Computed values

beta-quartz SiO2, [0001] axis strained uniaxially by +2.4%
functional: evGW@r2SCAN
calculated band gap: 9.68 eV
measured: unstrained SiO2 (phase not stated): band gap = 9.0 eV (300 K)

C12H12Br4CuN2 (P-1)
functional: rVV10
volume: 12.2 Å^3/atom
measured: volume = 12.62 Å³/atom (120 K, diffraction)

cubic perovskite KYbF3 (Pm-3m)
functional: SevenNet-l3i5 (machine-learned potential)
bulk elastic modulus: 55 GPa

Fe2Co3PtNi2 (Cmmm)
functional: PET-OMat-S (machine-learned potential)
volume: 11.7 Å^3/atom

BaCaTi2O6 (Amm2), (010) biaxial strain, ε_∥ = +3%, ε_⊥ = 0
functional: r2SCAN meta-GGA
orientationally averaged effective hole mass (harmonic average): 1.380 m_e
ΔE vs. the undeformed cell: 20.29 meV atom⁻¹
mean in-plane normal stress in the tension-positive convention: 8.476 GPa

MnAu6Li (C2/m)
functional: LDA+SOC
magnetic moment per atom: 0.53 Bohr magnetons per atom

wurtzite GaAs (P63mc), +3% biaxial strain in the (11-20) plane
functional: MN15
calculated band gap: 2.01 eV
measured: unstrained GaAs (zincblende, F-43m): band gap = 1.42 eV (298 K)

NbPt2Se4Te2 (Cm), -1% uniaxial strain along [010]
functional: rev-vdW-DF2
volume: 23.2 Å^3/atom

Ba8LaYS10 (P4)
functional: r2SCAN meta-GGA
formation enthalpy: -2.38 eV atom⁻¹

BaSrSn4 (P2/m)
functional: DFT (PBEsol)
formation enthalpy: -0.59 eV atom⁻¹

ScAuSn (P-6m2)
functional: DFT (PBEsol)
formation enthalpy: -0.68 eV atom⁻¹

Na2Al2As3 (P21/c)
functional: r2SCAN meta-GGA
calculated band gap: 1.50 eV

TiCo2Al2 (R3m), [0001] axis strained uniaxially by -1%
functional: DFT (PBEsol)
mean lateral strain ε_lat: 0.376 %

V8Au (I4/mmm), [001] axis strained uniaxially by -1%
functional: r2SCAN meta-GGA
mean lateral strain ε_lat: 0.347 %

SnTaVS6 (P-31c)
functional: TM
D(E) averaged from about 0.4 eV below to about 0.4 eV above E_F: 0.438 states/eV per atom
spin polarisation in the vicinity of the Fermi level: 53.24 %
maximum spin magnetic moment on a single atom: 1.305 μ_B

Zn2Ga2S2Se3 (P-3m1)
functional: rev-vdW-DF2
elastic tensor component C13: 15.26 GPa
elastic tensor component C33: 59.03 GPa
elastic tensor component C44: 14.43 GPa
ν (Hill average): 0.267

Ti6Y2N (P-3m1)
functional: HSE03
remark: doubtful: the average over energy may be far from the value at the Fermi level itself, and can even change the other way
D(E) averaged from about 0.2 eV below to about 0.2 eV above E_F: 0.758 states/eV per atom

BaCa2Al (Cmcm)
functional: MACE-MPA-0 (machine-learned potential)
remark: doubtful: it relaxed to a cell whose proportions differ from the given one's by over 8%
bulk elastic modulus: 18 GPa

C2Cl4N3P (Cmcm), (001) in-plane biaxial strain of -0.5%
functional: SCAN+rVV10
remark: doubtful
m_e*: 4.92 m_e

CaCo2Ga2 (I4/mmm)
functional: DFT (PBEsol)
lowest q = 0 optical phonon frequency ν_opt (minus sign if imaginary): 92.65 cm⁻¹

MnAg5 (Amm2)
functional: DFT (PBEsol)
remark: not the ground state
D(E) averaged from about 0.2 eV below to about 0.2 eV above E_F: 0.417 states/eV per atom
spin polarisation in the vicinity of the Fermi level: -26.57 %
maximum spin magnetic moment on a single atom: 4.011 μ_B

CAuClSe (Cmcm)
functional: DFT-LDA
m_e*: 0.96 m_e

Ti3Al7 (C2/m), (001) in-plane biaxial strain of -3.6%
functional: optB88-vdW
D(E) averaged from about 0.2 eV below to about 0.2 eV above E_F: 0.467 states/eV per atom

B2 TiAl
functional: RPA@PBEsol
remark: doubtful: it includes the strain energy of another functional's geometry
formation enthalpy: -0.25 eV atom⁻¹
measured: TiAl (P4/mmm): formation enthalpy = -75 kJ/mol

Pb5S2SeTe2 (I4mm), at 2 GPa
functional: DFT (PBEsol)
volume: 28.5 Å^3/atom

BaPtTeSe6 (P312)
functional: rMGGAC
calculated band gap: 0.43 eV

wolframite-type MgMoO4 (P2/c)
functional: PET-MAD-S 1.6 (machine-learned potential)
lowest q = 0 optical phonon frequency ν_opt (minus sign if imaginary): 100.8 cm⁻¹

V6GaPt (Pm-3)
functional: DFT (PBEsol)
D(E) averaged from about 0.2 eV below to about 0.2 eV above E_F: 1.428 states/eV per atom

Na2TlBr3 (Immm)
functional: DFT (PBEsol)
ε(0): 12.0

TiBr2Cl (Amm2), (100) in-plane biaxial strain of -1%
functional: r2SCAN+D3(BJ)
calculated E_g (direct): 0.468 eV

Pd2AuCuSn4 (P-3m1)
functional: MACE-MPA-0 (machine-learned potential)
elastic tensor component C44: 30.82 GPa
ν (Hill average): 0.379
isotropic aggregate V_P: 3.433 km s⁻¹
transverse elastic wave velocity in the polycrystal: 1.515 km s⁻¹
θ_D from elastic constants: 184.2 K

Ga4AlN3As2 (Cm)
functional: DFT (PBEsol)
D(E) averaged from about 0.2 eV below to about 0.2 eV above E_F: 0.049 states/eV per atom